Simulation summary

r2SCAN+D3(BJ) run on Mo₃Re₂S₇Te₃ [Cm, #8], nanosheet, 1-layer-thick film finished: calculated direct gap E_g,dir = 0.636 eV
HISS run on Cs2Sb2Al2O7 [P-3m1], (10-11) surface, 8.7 Å film finished: calculated direct gap E_g,dir = 3.511 eV
HSE06 run on strontium molybdate (SrMoO₄) [P2₁/c, #14] finished: calculated direct gap E_g,dir = 5.962 eV
sX-LDA run on Rb2NiH4 [I4/mmm] finished: calculated direct gap E_g,dir = 3.531 eV, harmonic mean of the directional hole effective masses = 1.811 m_0
HSE06 run on Pb2CdSnTe4 [R3m] finished: calculated direct gap E_g,dir = 0.958 eV
HSE06 run on CaPdBN [P4/nmm], (100) surface, 13.1 Å film finished: calculated direct gap E_g,dir = 0.398 eV
HSE06 run on Ga₄N₃P, thin film exposing the (11-20) face, film thickness ~8 Å, plane indexed on the ordered lattice, Sb replacing the outermost P atoms finished: calculated direct gap E_g,dir = 1.232 eV
HSE06 run on AcOH (110) [F-43m, #216], 4.1 Å thick film finished: calculated direct gap E_g,dir = 4.005 eV
HSE06 run on Ga₂Al₃N₅ (001) [I4/mmm, #139], 10.3 Å thick film finished: calculated direct gap E_g,dir = 4.078 eV [observed: Ga2Al3N5 (alloy, P63mc): band gap 5.0 eV (film, 10 K, band-edge photoluminescence peak)]
HSE06 run on KZn₄P₃ (11-20) [R-3m, #166], 6.0 Å thick film finished: calculated direct gap E_g,dir = 1.380 eV
HSE06+D3(BJ) run on HfZrS2Te2 [Cm] finished: calculated direct gap E_g,dir = 0.699 eV
N12-SX run on TiRhAs [F-43m], (110) surface, 6.2 Å film finished: calculated direct gap E_g,dir = 0.342 eV
HSE06 run on strontium titanate (SrTiO₃) [R-3, #148], (10-11)-oriented surface, 17.8 Å thick film finished: calculated direct gap E_g,dir = 4.608 eV [observed: bulk SrTiO3 (cubic perovskite, Pm-3m): smallest direct gap 3.75 eV]
HSE06 run on Ba2SrB2O6 [C2/m], (100) surface, 8.5 Å film finished: calculated direct gap E_g,dir = 4.086 eV
PBEsol run on Ba₃Mg₂As₄ (010) [C2/m, #12], 9.1 Å thick film (remark: doubtful: the gap is so narrow that the bands may be crossed or inverted) finished: calculated direct gap E_g,dir = 0.444 eV
HSE06@PBE run on Mg₂SSe (100) [Pmmn, #59], 5.6 Å thick film finished: calculated direct gap E_g,dir = 1.400 eV
PBEsol run on Ge₂SeTe (010) [Cm, #8], 10.1 Å thick film finished: calculated direct gap E_g,dir = 0.662 eV
HISS+SOC run on Mg₈SiSn₃, thin film exposing the (111) face, film thickness ~12 Å finished: calculated direct gap E_g,dir = 0.695 eV
HSE06 run on Ga2BAs2Sb [Imm2], (100) surface, 5.8 Å film finished: calculated direct gap E_g,dir = 1.017 eV
sX-LDA run on Mg2Cd2S3Te [P3m1], (11-20) surface, 10.5 Å film finished: calculated direct gap E_g,dir = 1.878 eV
TASK run on ZrSnO₄ [I-4m2, #119] finished: calculated direct gap E_g,dir = 5.400 eV
r2SCAN run on barium polonide (BaPo) [Fm-3m, #225], (110)-oriented surface, 10.0 Å thick film finished: calculated direct gap E_g,dir = 1.999 eV
r2SCAN run on calcium nitride (Ca₃N₂) [R-3c, #167] finished: calculated direct gap E_g,dir = 1.385 eV [observed: Ca3N2 (α, anti-bixbyite, Ia-3): band gap 1.55 eV]
r2SCAN run on monoclinic cesium tin chloride (001), 15.3 Å thick film finished: calculated direct gap E_g,dir = 3.089 eV [observed: CsSnCl3 (P21/c): optical gap 3.33 eV (at room temperature, by UV-visible absorption spectroscopy, on a powder)]